1. Zr3LuN4 (Pm-3m): GGA-PBEsol volume 12.0 Å³/atom
2. MoB2 (I4_1/amd): LAK volume 8.8 Å³/atom; vs measured: MoB2 (P6/mmm): volume 8.27 Å³/atom (diffraction)
3. InAlAsBi (P-4m2): r2SCAN meta-GGA volume 30.1 Å³/atom
4. ordered Hg0.4Zn0.6S0.2Se0.8 (R3m): HSE06 hybrid DFT volume 24.9 Å³/atom